Calculated properties

| Formula | Space group | System | experimental value | Method | Theoretical band gap [eV] |
|---|---|---|---|---|---|
| manganese metal | P6/mmm | - | Mn (P4132): band gap 0 eV (a metal, no gap) | MGGAC | 0.00 |
| CoRuP2 | P21/m | (001) surface, 5.8 Å film | - | optPBE-vdW | 0.00 |
| Co5NiAl6 | Immm | - | - | DFT-HSE06 | 0.00 |
| ScAl4N5 | Immm | - | Al0.8Sc0.2N (alloy, P63mc): band gap 5.0 eV (film, absorption edge from spectroscopic ellipsometry) | DD-RSH-CAM | 3.77 |
| aluminum diboride(11-20) surface | P6/mmm | slab thickness = 6.0 Å | - | DFT-HSE06 | 0.00 |
| SrPtGa3 | Cmcm | - | - | HSEsol | 0.00 |
| MgAc2O4(100) surface | I4/mmm | slab thickness = 9.8 Å | - | DFT-HSE06 | 3.10 |
| BaAgSbSe3(010) surface | P21/m | slab thickness = 6.3 Å | - | HLE17 | 1.05 |
| CaPbCu2As2F2 | Imma | - | - | PBEsol+U | 0.00 |
| Na3HoCl6(010) surface | P21/c | slab thickness = 3.6 Å | - | HSE03 | 3.56 |
| Hf3RhS6(11-20) surface | R-3 | slab thickness = 6.1 Å | - | DFT-HSE06 | 0.00 |
| In2SiS3 | P-1 | 2D sheet, 2 ML | - | HISS | 2.65 |
| aluminium niobate(010) surface | P21212 | slab thickness = 7.4 Å | - | HSEsol | 3.85 |
| Mg2SeI2 | R-3m | 2D sheet, 3 ML | - | rMS-RPBEl | 3.14 |
| Ag2SnTiTe4 | Fmm2 | - | - | r2SCAN+D3(BJ) | 0.38 |
| EuZn2Sn2 | P4/nmm | (100) surface, 4.5 Å film | - | PBEsol+SOC | 0.00 |